Neutral As on the Sb site in ordered AlP0.5As0.25Sb0.25 in I-4 (cell size N_atoms = 40) was studied in AM05, where its calculated widest gap near the Fermi level equals 1.212 eV and its calculated gap between filled and empty levels equals 1.212 eV.
In the lab, undoped AgGaS2 (I-42d) shows a band gap of 2.7 eV. Within DFT (PBEsol), a Ge-for-S substitution in chalcopyrite AgGaS2 (substitution level 1/16) is found to have a calculated widest gap near the Fermi level of 0.220 eV and a calculated gap between filled and empty levels of 0.121 eV.
SrCaNI in P63mc was studied in HSE06 hybrid DFT, where its calculated widest gap near the Fermi level equals 3.087 eV and its calculated gap between filled and empty levels equals 3.087 eV.
Within HSE06 hybrid DFT, a Se-for-Sb substitution in SrCa8Sb6 in R-3 (substitution level 1/12) is found to have a calculated widest gap near the Fermi level of 1.170 eV and a calculated gap between filled and empty levels of 0.000 eV.
A neutral vacancy on the As sublattice (site 3 of 4) in ordered In0.4Ga0.6P0.2As0.8 in Cm (cell size N_atoms = 30) was studied in HLE16, where its calculated widest gap near the Fermi level equals 0.842 eV and its calculated gap between filled and empty levels equals 0.000 eV.
Within r2SCAN meta-GGA, an Au-for-Zn substitution in ordered Cd0.5Zn0.5SiAs2 in I-4 (substitution level 1/8) (remark: doubtful: the moment doesn't fit the electron count, so bands are partly filled on this k-mesh) is found to have a calculated widest gap near the Fermi level of 0.899 eV and a calculated gap between filled and empty levels of 0.000 eV.
NaCuMnSe2 in Cm was studied in revM06, where its calculated widest gap near the Fermi level equals 3.436 eV, its calculated gap between filled and empty levels equals 3.436 eV and its largest spin moment on one atom equals 4.471 μB.
Experimentally, undoped YTaO4 (C2/c) has an optical gap of 5.0 eV (single crystal, absorption edge from Tauc plots of polarized transmittance). A Fe-for-Ta substitution in M-YTaO4 (substitution level 1/4) was studied in MS2 (remark: doubtful), where its calculated widest gap near the Fermi level equals 1.443 eV.
Neutral Sn on the Te site (site 1 of 3) in ZrSnS2Te2 in Cm (cell size N_atoms = 24) was studied in HSE06 hybrid DFT, where its calculated widest gap near the Fermi level equals 0.741 eV and its calculated gap between filled and empty levels equals 0.741 eV.
A Sn-for-Bi substitution in BiAlF6 in R-3 (substitution level 1/4) was studied in HSE06 hybrid DFT, where its calculated widest gap near the Fermi level equals 3.100 eV, its calculated gap between filled and empty levels equals 1.643 eV, its net spin moment of the cell equals 1 μB and its largest spin moment on one atom equals 0.318 μB.
A F-for-O substitution (site 4 of 4) in BaRuO4 in P21/c (substitution level 1/16) was studied in HSE06 hybrid DFT, where its calculated widest gap near the Fermi level equals 2.195 eV, its calculated gap between filled and empty levels equals 2.195 eV, its net spin moment of the cell equals 7 μB and its largest spin moment on one atom equals 0.943 μB.
Experimentally, SrTiO3 (I4/mcm) has a band gap of 3.22 eV (perovskite, single crystal, 8 K, photoluminescence). tetragonal SrTiO3 was studied in HSE06 hybrid DFT, where its calculated widest gap near the Fermi level equals 3.378 eV and its calculated gap between filled and empty levels equals 3.378 eV.
Br substituting for Cl (site 1 of 2) in CaHCl2 in P-1 (1 in 20) was studied in ωB97X, where its calculated widest gap near the Fermi level equals 11.84 eV and its calculated gap between filled and empty levels equals 11.84 eV.
As measured, undoped Cu2SiS3 (Cc) has a band gap of 2.56 eV (powder). Within CAM-B3LYP, an Ag-for-Cu substitution in Cu2SiS3 in Cmc21 (substitution level 1/12) is found to have a calculated widest gap near the Fermi level of 5.595 eV and a calculated gap between filled and empty levels of 5.595 eV.
Within DD-RSH-CAM, TiMnO4 in P21/c is found to have a calculated widest gap near the Fermi level of 2.411 eV, a calculated gap between filled and empty levels of 2.411 eV and a largest spin moment on one atom of 2.912 μB.
Within r2SCAN meta-GGA, an Y-for-Lu substitution in CsLuTe2 in P63/mmc (substitution level 1/8) is found to have a calculated widest gap near the Fermi level of 1.691 eV and a calculated gap between filled and empty levels of 1.691 eV.